CdHg<sub>3</sub>S<sub>3</sub>Se in Amm2 | PET-MAD-S 1.6 (machine-learned potential) | bulk modulus B<sub>0</sub>: 52 GPa
Cs<sub>2</sub>ClBr in R-3m | DFT-PBEsol | bulk modulus B<sub>0</sub>: 14 GPa
Ga<sub>8</sub>Te<sub>2</sub>Se<sub>5</sub>S in P3m1 | PET-MAD-S 1.6+D3(BJ) (machine-learned potential) | bulk modulus B<sub>0</sub>: 32 GPa
TiVGe<sub>4</sub> in F222 | PET-MAD-S 1.6 (machine-learned potential) | bulk modulus B<sub>0</sub>: 122 GPa
ScInN<sub>2</sub> in R-3m | DFT-PBE | bulk modulus B<sub>0</sub>: 174 GPa
MoZrN<sub>2</sub> in P-6m2 | DFT (LDA) | bulk modulus B<sub>0</sub>: 317 GPa
BaLaGaO<sub>4</sub> in I4mm | DFT-PBE | bulk modulus B<sub>0</sub>: 113 GPa
PbNbO3 in Pm-3m | DFT-PBEsol | bulk modulus B<sub>0</sub>: 196 GPa
fluorite-type stannic oxide in Fm-3m | DFT-PBEsol | bulk modulus B<sub>0</sub>: 180 GPa; vs observed: SnO2 (rutile, P42/mnm): bulk modulus = 212.3 GPa
CoRuSi<sub>2</sub> in P4/mmm | PET-OMat-S (machine-learned potential) | bulk modulus B<sub>0</sub>: 223 GPa
Cr<sub>2</sub>Ga in I4/mmm | SevenNet-l3i5 (machine-learned potential) | bulk modulus B<sub>0</sub>: 163 GPa
W<sub>4</sub>Mo<sub>3</sub> in Fmm2 | PET-OMAD-S (machine-learned potential) | bulk modulus B<sub>0</sub>: 280 GPa
Ba2MnS3 in P-6 | SevenNet-0 (machine-learned potential) (remark: doubtful: it relaxed to a cell whose proportions differ from the given one's by over 8%) | bulk modulus B<sub>0</sub>: 25 GPa
wurtzite gallium antimonide | RPBE | bulk modulus B<sub>0</sub>: 42 GPa; vs observed: GaSb (zincblende, F-43m): bulk modulus = 56 GPa
SrCdAsBr in Pmm2 | DFT-PBEsol | bulk modulus B<sub>0</sub>: 20 GPa
La<sub>2</sub>Ge in P6<sub>3</sub>/mmc | PET-OMat-S (machine-learned potential) | bulk modulus B<sub>0</sub>: 50 GPa
NaAg<sub>3</sub>Li<sub>4</sub>S<sub>4</sub> in P-43m | DFT-PBE | bulk modulus B<sub>0</sub>: 47 GPa
PbAl<sub>2</sub>HfO<sub>6</sub> in P4/mmm | r2SCAN+rVV10 | bulk modulus B<sub>0</sub>: 220 GPa
α-cristobalite silicon dioxide | AM05 | bulk modulus B<sub>0</sub>: 20 GPa; vs observed: bulk modulus = 11.5 GPa (α-cristobalite (cristobalite I))
PbSiO<sub>3</sub> (lead metasilicate) in Pm-3m | DFT (LDA) | bulk modulus B<sub>0</sub>: 236 GPa; vs observed: PbSiO3 (P2/c): bulk modulus = 52 GPa (synchrotron X-ray diffraction in a diamond anvil cell with helium)
HgZnS<sub>2</sub> in P6<sub>3</sub>mc | Stillinger-Weber (force field) | bulk modulus B<sub>0</sub>: 87 GPa
Mg<sub>3</sub>Se<sub>2</sub>Te in P6<sub>3</sub>mc | PET-OMAD-S+D3(BJ) (machine-learned potential) | bulk modulus B<sub>0</sub>: 45 GPa
zincblende tin carbide | PET-OMAD-S (machine-learned potential) | bulk modulus B<sub>0</sub>: 128 GPa
Fe<sub>3</sub>Ge<sub>2</sub> in P-6m2 | PET-OMat-S (machine-learned potential) | bulk modulus B<sub>0</sub>: 133 GPa